Computed values

We ran PBE on CoIr (space group P6<sub>3</sub>/mmc, no. 194) (remark: not the ground state) and found that its density is 16.13 g/cm³, its mean distance to the nearest neighbour is 2.605 Å, its lattice constant a is 2.665 Å, its lattice constant c is 8.406 Å and its mean distance from the Ir site to its 12 nearest neighbours is 2.635 Å.

We ran PBE on HfGeO4 (space group Cmmm) and found that its density is 7.743 g/cm³, its mean distance to the nearest neighbour is 1.959 Å, its lattice constant a is 6.564 Å, its lattice constant b is 6.700 Å, its lattice constant c is 3.074 Å and its mean distance from the Ge site to its 6 nearest neighbours is 1.955 Å.

We ran PBE on Pb<sub>2</sub>SnTiO<sub>6</sub> (space group P4mm, no. 99) and found that its density is 7.636 g/cm³, its mean distance to the nearest neighbour is 2.059 Å, its lattice constant a is 3.876 Å, its lattice constant c is 9.801 Å and its shortest distance from Pb to another atom is 2.509 Å.

We ran PBE on oP10-chromium tetraboride and found that its density is 4.302 g/cm³, its mean distance to the nearest neighbour is 1.794 Å, its lattice constant a is 4.720 Å, its lattice constant b is 5.469 Å, its lattice constant c is 2.848 Å and its mean distance from the Cr site to its 12 nearest neighbours is 2.172 Å. In experiments on CrB4 (Pnnm), the density is 4.25 g/cm³ (orthorhombic) and a = 4.747, b = 5.48, c = 2.868 Å (single crystal, single-crystal X-ray diffraction, on the paper's own axes).

When InTe (indium monotelluride) (space group P6<sub>3</sub>/mmc, no. 194) is calculated with PBE+D3(BJ), the density is 5.681 g/cm³, the mean distance to the nearest neighbour is 2.824 Å, the lattice constant a is 4.315 Å, the lattice constant c is 17.58 Å and the mean distance from the Te site to its 3 nearest neighbours is 2.859 Å. Measurements on InTe (I4/mcm) find a density of 6.29 g/cm³ (298 K).

When YOs3AlSi (space group P63/mmc) is calculated with PBE, the density is 11.78 g/cm³, the mean distance to the nearest neighbour is 2.617 Å, the lattice constant a is 5.453 Å, the lattice constant c is 7.823 Å and the mean distance from the Os site to its 8 nearest neighbours is 2.618 Å.

We ran r2SCAN on TaNbHfN<sub>3</sub> (space group Amm2, no. 38) and found that its density is 12.29 g/cm³, its mean distance to the nearest neighbour is 2.239 Å, its lattice constant a is 2.882 Å, its lattice constant b is 2.987 Å, its lattice constant c is 15.53 Å and its mean distance from the Hf site to its 6 nearest neighbours is 2.262 Å.

We ran PBEsol on zinc-blende Si<sub>0.5</sub>Ge<sub>0.5</sub> (space group F-43m, no. 216) and found that its density is 3.941 g/cm³, its mean distance to the nearest neighbour is 2.398 Å, its lattice constant a is 5.537 Å and its shortest distance from Si to another atom is 2.398 Å.

We ran rev-vdW-DF2 on PbSnO<sub>3</sub> (lead metastannate) (space group P4mm, no. 99) and found that its density is 8.879 g/cm³, its mean distance to the nearest neighbour is 2.152 Å, its lattice constant a is 4.103 Å, its lattice constant c is 4.155 Å and its mean distance from the Sn site to its first shell of neighbours is 2.018 Å. As measured, PbSnO3 (phase not stated) has a density of 8.1 g/cm³.

When CuInCl<sub>4</sub> (space group C2/m, no. 12) is calculated with PBE+D3(BJ), the density is 3.852 g/cm³, the mean distance to the nearest neighbour is 2.527 Å, the lattice constant a is 11.80 Å, the lattice constant b is 3.720 Å, the lattice constant c is 6.387 Å and the β of the conventional cell is 99.95 °.

When ScInO<sub>3</sub> (space group R32, no. 155) is calculated with PBEsol, the density is 5.677 g/cm³, the mean distance to the nearest neighbour is 2.092 Å, the lattice constant a is 5.399 Å, the lattice constant c is 14.45 Å and the mean distance from the In site to its 6 nearest neighbours is 2.195 Å.

We ran PBEsol on Mg<sub>4</sub>HfN<sub>4</sub> (space group P-43m, no. 215) and found that its density is 4.726 g/cm³, its mean distance to the nearest neighbour is 2.104 Å, its lattice constant a is 4.885 Å and its mean distance from the Hf site to its 4 nearest neighbours is 2.135 Å.

When Sr2CdWO6 (space group Pmmn, orthorhombic) is calculated with r2SCAN, the density is 6.745 g/cm³, the mean distance to the nearest neighbour is 2.088 Å, the lattice constant a is 5.783 Å, the lattice constant b is 8.210 Å, the lattice constant c is 5.885 Å and the shortest distance from W to another atom is 1.885 Å.

When CSi<sub>3</sub> (space group P-4m2, no. 115) is calculated with LDA, the density is 2.778 g/cm³, the mean distance to the nearest neighbour is 2.043 Å, the lattice constant a is 3.396 Å, the lattice constant c is 4.990 Å and the mean distance from the C site to its 4 nearest neighbours is 1.969 Å.

When SnGeS4 (space group P-3m1) is calculated with r²SCAN+rVV10, the density is 4.134 g/cm³, the mean distance to the nearest neighbour is 2.493 Å, the lattice constant a is 3.538 Å, the lattice constant c is 11.84 Å and the mean distance from the S site to its 3 nearest neighbours is 2.493 Å.

When CuAu-I Al<sub>0.5</sub>Ga<sub>0.5</sub>As is calculated with PBE, the density is 4.335 g/cm³, the mean distance to the nearest neighbour is 2.482 Å, the lattice constant a is 4.059 Å, the lattice constant c is 5.732 Å and the mean distance from the Al site to its 4 nearest neighbours is 2.479 Å.

When CdO (cadmium oxide) (space group P4/nmm, no. 129) is calculated with rVV10, the density is 7.261 g/cm³, the mean distance to the nearest neighbour is 2.278 Å, the lattice constant a is 4.251 Å, the lattice constant c is 3.251 Å and the mean distance from the Cd site to its 4 nearest neighbours is 2.278 Å. In experiments on CdO (rock salt, Fm-3m), the density is 8.2386 g/cm³ (300 K, X-ray density).

We ran r2SCAN on B2 IrAl and found that its density is 13.56 g/cm³, its mean distance to the nearest neighbour is 2.593 Å, its lattice constant a is 2.994 Å and its mean distance from the Ir site to its 8 nearest neighbours is 2.593 Å. As measured, it has a density of 13.709 g/cm³ (X-ray) and a = 2.983 Å (CsCl type).

When zinc-blende aluminum arsenide ((001) in-plane biaxial strain of -0.75%) is calculated with PBE, the density is 3.623 g/cm³, the mean distance to the nearest neighbour is 2.476 Å, the shortest distance from As to its first shell of neighbours is 2.476 Å, the longest distance from As to its first shell of neighbours is 2.476 Å and the strain normal to the (001) plane is 0.703 %. When unstrained AlAs (cubic, F-43m) is measured, the density is 3.76 g/cm³ (300 K).

We ran PBE on HfSi<sub>4</sub>C<sub>5</sub> (space group R3m, no. 160) and found that its density is 5.151 g/cm³, its mean distance to the nearest neighbour is 1.913 Å, its lattice constant a is 3.141 Å, its lattice constant c is 39.71 Å and its mean distance from the Hf site to its 4 nearest neighbours is 2.253 Å.

When double perovskite Ba<sub>2</sub>ScNbO<sub>6</sub> is calculated with PBE, the density is 5.889 g/cm³, the mean distance to the nearest neighbour is 2.212 Å, the lattice constant a is 8.308 Å and the mean distance from the Ba site to its 12 nearest neighbours is 2.938 Å. Experimentally, it has a = 8.234 Å (X-ray powder diffraction).

We ran PBE on Sc<sub>2</sub>InAlO<sub>6</sub> (space group R3, no. 146) (ordered R3 structure with 46% unlike-atom pairs) and found that its density is 4.778 g/cm³, its mean distance to the nearest neighbour is 2.000 Å, its lattice constant a is 5.294 Å and its lattice constant c is 28.16 Å.

When VMoNbO<sub>6</sub> (space group Cm, no. 8) is calculated with PBE, the density is 5.134 g/cm³, the mean distance to the nearest neighbour is 1.962 Å, the lattice constant a is 14.42 Å, the lattice constant b is 3.110 Å, the lattice constant c is 4.846 Å and the β of the conventional cell is 91.67 °.

When Co (space group Fm-3m) is calculated with PBE, the density is 8.990 g/cm³, the mean distance to the nearest neighbour is 2.488 Å, the lattice constant a is 3.518 Å and the mean distance from the Co site to its 12 nearest neighbours is 2.488 Å. In the lab, Co (Fm-3m) shows a density of 8.8 g/cm³ (fcc, 298 K) and a = 3.545 Å (fcc, bulk).

We ran PBEsol on NbSi<sub>5</sub>C<sub>6</sub> (space group P3m1, no. 156) and found that its density is 3.853 g/cm³, its mean distance to the nearest neighbour is 1.907 Å, its lattice constant a is 3.119 Å, its lattice constant c is 15.62 Å and its mean distance from the Nb site to its 4 nearest neighbours is 2.062 Å.

When P<sub>2</sub>Se<sub>5</sub> (phosphorus pentaselenide) (space group Fdd2, no. 43) is calculated with r2SCAN, the density is 3.567 g/cm³, the mean distance to the nearest neighbour is 2.152 Å, the lattice constant a is 10.40 Å, the lattice constant b is 22.83 Å, the lattice constant c is 7.162 Å and the mean distance from the Se site to its first shell of neighbours is 2.251 Å.

We ran PBEsol on β-silicon nitride (space group P6<sub>3</sub>/m, no. 176) (relaxed from P63) and found that its density is 3.179 g/cm³, its mean distance to the nearest neighbour is 1.736 Å, its lattice constant a is 7.625 Å, its lattice constant c is 2.910 Å and its shortest distance from Si to another atom is 1.733 Å. Experimentally, Si3N4 (P63/m) has a density of 3.2 g/cm³ (ceramic, hot-pressed, >95% Si3N4) and a = 7.603, c = 2.909 Å (β).

We ran r2SCAN on B1 indium antimonide ((001) in-plane biaxial strain of +1%) and found that its density is 6.858 g/cm³, its mean distance to the nearest neighbour is 3.031 Å, its shortest distance from In to its first shell of neighbours is 3.031 Å, its longest distance from In to its first shell of neighbours is 3.074 Å and its strain normal to the (001) plane is -0.437 %. In experiments on unstrained InSb (cubic, F-43m), the density is 5.775 g/cm³ (300 K).

We ran PBE+D3(BJ) on PbSiPAs (space group R3m, no. 160) and found that its density is 5.195 g/cm³, its mean distance to the nearest neighbour is 2.374 Å, its lattice constant a is 3.840 Å, its lattice constant c is 25.62 Å and its mean distance from the Si site to its 4 nearest neighbours is 2.385 Å.

When BaAu4Bi2 (space group R-3m) is calculated with PBE, the density is 11.35 g/cm³, the mean distance to the nearest neighbour is 2.975 Å, the lattice constant a is 4.930 Å, the lattice constant c is 28.02 Å and the mean distance from the Bi site to its 4 nearest neighbours is 2.906 Å.

We ran PBEsol on MnSbS<sub>2</sub>Br (space group C2/m, no. 12) (ferromagnetic (001) planes stacked antiferromagnetically) and found that its density is 4.912 g/cm³ and its mean distance to the nearest neighbour is 2.513 Å.

We ran PBEsol on ZrVSi<sub>2</sub> (space group Pmmm, no. 47) and found that its density is 5.465 g/cm³, its mean distance to the nearest neighbour is 2.637 Å, its lattice constant a is 3.586 Å, its lattice constant b is 3.868 Å, its lattice constant c is 4.344 Å and its mean distance from the V site to its 12 nearest neighbours is 2.787 Å.